First-principles data

| Crystal | Space group | Functional | Formation energy [eV per atom] | experiment |
|---|---|---|---|---|
| K2CdSnO4 | C2, No. 5 | r2SCAN+rVV10 | -1.65 | - |
| GaPbBi | I4mm | r2SCAN+rVV10 | 0.13 | - |
| NaSn3 | Pm-3m | r2SCAN meta-GGA | -0.04 | - |
| Ca3Sb2 | Ia-3, No. 206 | HSE06 hybrid DFT | -1.09 | Ca3Sb2 (phase not stated): formation enthalpy = -174 kcal/mol, or -1.51 eV/atom (298 K) |
| Y4CdIn3 | P4/mmm, No. 123 | r2SCAN meta-GGA | -0.57 | - |
| YRhGe2 | Cmcm, No. 63 | r2SCAN meta-GGA | -0.84 | - |
| Sc6Mg2N | Fm-3m, No. 225 | r2SCAN meta-GGA | -0.48 | - |
| Be2Ge2AsP3 | C2, No. 5 | r2SCAN+rVV10 | -0.31 | - |
| Pr4GaGe3 | Pmm2, No. 25 | DFT (PBEsol) | -0.82 | - |
| SnV3O8 | P1, No. 1 | r2SCAN+U | -2.31 | - |
| GaTe | R-3m, No. 166 | HSE06+D3 | -0.39 | GaTe (C2/m): formation enthalpy = -78.8 kJ/mol (298 K, calorimetry) |
| ZnGaON | Pmc21, No. 26 | r2SCAN meta-GGA | -1.08 | - |
| Er2Cu2Pb | Cmmm | r2SCAN meta-GGA | -0.45 | - |
| defect chalcopyrite HgAl2S4 | - | r2SCAN+rVV10 | -0.99 | - |
| ZnCrO4 | Cmcm, No. 63 | HSE06+D3 | -1.48 | - |
| orthorhombic DyFeO3 | - | r2SCAN+U | -2.90 | formation enthalpy = -1379 kJ/mol (compiled experimental thermochemistry) |
| In3VO6 | R-3, No. 148 | r2SCAN+U | -2.05 | - |
| Ta3FeRu2 | Cmmm, No. 65 | r2SCAN meta-GGA | -0.30 | - |
| Pd3Ge4 | R-3m, No. 166 | r2SCAN meta-GGA | -0.23 | - |
| Mg2Mn3AlS8 | C2/m, No. 12 | r2SCAN meta-GGA | -1.15 | - |
| NaAgO | I4/mmm, No. 139 | HSE06 hybrid DFT | -0.79 | - |
| Rb3Pd4F12 | R-3m | r2SCAN meta-GGA | -1.99 | - |
| TbNi(SO4)(OH)3 | Pnma, No. 62 | r2SCAN+U | -1.94 | - |
| BaMg10Ag2 | Fmmm, No. 69 | r2SCAN meta-GGA | -0.09 | - |
| AlBN2 | Pmc21, No. 26 | HSE06 hybrid DFT | -1.13 | - |
| HoTaC2 | R-3m, No. 166 | r2SCAN meta-GGA | -0.69 | - |
| BaPtSb | P-6m2, No. 187 | r2SCAN meta-GGA | -1.09 | - |
| SrGe2 | P-3m1, No. 164 | rev-vdW-DF2 | -0.56 | - |
| K2Pd2Sn | Immm, No. 71 | r2SCAN+rVV10 | -0.22 | - |
| LaBiSe | P4/nmm, No. 129 | r2SCAN meta-GGA | -1.65 | - |
| In3GaO6 | Ia-3 | r2SCAN+rVV10 | -1.93 | - |
| calcio-olivine (Ca2SiO4) | - | r2SCAN+rVV10 | -3.37 | formation enthalpy = -539 kcal/mol (γ, single crystal, 298 K) |